Simulation summary

| compound | space group | case | theory | remark | result | measured |
|---|---|---|---|---|---|---|
| wurtzite SiC | - | +1.5% biaxial strain parallel to (0001) | non-SCC DFTB (tight binding) | - | V/N 11 Å^3/atom | unstrained SiC (P63mc): volume 10.34 Å³/atom (diffraction) |
| CrTi₂VC₄ | C2/m | -0.8% biaxial strain parallel to (100) | r²SCAN | - | average DOS within approximately ±0.2 eV of the Fermi level 0.440 states/eV per atom; strain-induced change in total energy 2.369 meV atom⁻¹; ⟨σ∥⟩ (tension positive) -5.186 GPa | - |
| Ta₅N₆ | P6₃/mcm | +1.5% biaxial strain parallel to (101̄0) | PBEsol | - | average DOS within approximately ±0.4 eV of the Fermi level 0.278 states/eV per atom; strain-induced change in total energy 9.109 meV atom⁻¹; ⟨σ∥⟩ (tension positive) 8.955 GPa | - |
| CsTaSe₃ | P6₃mc | - | SevenNet-0 (machine-learned potential) | - | E_form -1.0 eV/atom | - |
| TaSn₃Se₈ | - | 2D sheet, strained +3% along both in-plane axes | PBEsol | - | WF 5.8 eV | - |
| AgAuO | Cmme | - | PBEsol | - | calculated energy gap 0.4 eV | - |
| 8H-ZnS | - | -0.8% biaxial strain parallel to (0001) | Stillinger-Weber (force field) | - | strain-induced change in total energy 0.867 meV atom⁻¹; ⟨σ∥⟩ (tension positive) -0.934 GPa | - |
| Pt₂PdRuSi₄ | Pm | - | PET-OMat-S (machine-learned potential) | - | lowest ω_opt(Γ) (< 0 if imaginary) 71.08 cm^-1 | - |
| Fe₂RuNi | P2/m | in the Fe₂CoNi lattice | LDA | - | calculated energy gap 0.0 eV | - |
| C₃Si₃N₈ | R3 | - | PET-OMat-S+D3(BJ) (machine-learned potential) | - | second-order elastic constant C44 126.5 GPa | - |
| ScCo₄Si | P6̄m2 | -1.2% biaxial strain parallel to (0001) | PBE | - | V/N 13 Å^3/atom | - |
| ordered Mg₀.₅Cd₀.₅Te | P4̄m2 | - | PBE | - | crystal density 4.606 g cm⁻³; mean nearest-neighbor separation 2.830 Å; unit-cell parameter a 4.650 Å; unit-cell edge length c 6.536 Å; minimum nearest-neighbour distance for Cd 2.866 Å | - |
| Cu₃Ge | P6̄m2 | - | RPBE | - | average DOS within approximately ±0.2 eV of the Fermi level 0.313 states/eV per atom | - |
| MnNi₃ | Pmmm | - | PBE | - | average electron speed at the Fermi level 2.083 10⁵ m/s; spin polarization P close to the Fermi level -23.85 %; maximum site-projected spin moment 3.158 Bohr magnetons | MnNi3 (Cu3Au type, ordered, Pm-3m): ordered moment 3.18 μB (for Mn, 298 K, neutron diffraction) |
| ZrSnO₄ | C2 | +0.5% biaxial strain parallel to (001) | LDA | - | electron band mass 0.75 m_0 | - |
| NbW | R3̄m | - | rSCAN | doubtful: it includes the strain energy of another functional's geometry | relative energy vs. the Cmmm polymorph 482.9 meV atom⁻¹ | - |
| Zr₂NbC₃ | P3̄m1 | - | LDA | - | Fermi-level density of states 0.293 states/eV per atom | - |
| IrCuAl₆ | P6̄m2 | - | PET-OMat-S (machine-learned potential) | - | bulk modulus K 115 GPa | - |
| TaSi | Cmmm | - | WC | - | calculated energy gap 0.0 eV | - |
| Na₂BaNI | P4/mmm | - | PBEsol | - | lowest ω_opt(Γ) (< 0 if imaginary) 48.41 cm^-1 | - |
| Sr₂OsO₂S₂ | Imm2 | - | PBE | - | E_form -1.5 eV/atom | - |
| TiVO₄ | Cmmm | -3% [010] uniaxial strain | MACE-MPA-0 (machine-learned potential) | - | V/N 10 Å^3/atom | - |
| ordered In₁.₅Ga₁.₅N₂As | P3m1 | uniaxial ε_[0001] = +2.25%, ε⊥ = 0 | PBEsol | - | mean nearest-neighbor separation 2.174 Å; shortest bond length from In to its first coordination sphere 2.147 Å; maximum first-shell bond length around indium 2.223 Å | - |
| TaV₂RuCN₃ | P3m1 | - | PET-OMAD-S (machine-learned potential) | - | E_form -0.6 eV/atom | - |